First-principles data

1. AgCaCoH6 (space group F-43m): DFT-r2SCAN mean atomic volume 8.7 Å3/atom
2. Sr2NiSi3 (space group Pmm2): r2SCAN+rVV10 mean atomic volume 21.9 Å3/atom
3. In2TeSe (space group P4mm): OFR2 mean atomic volume 27.3 Å3/atom
4. cubic CdSe (space group F-43m), -1.6% uniaxial strain along [111]: AM05 mean atomic volume 28.6 Å3/atom; vs experiment: unstrained CdSe (P63mc): volume 28.05 Å³/atom (diffraction)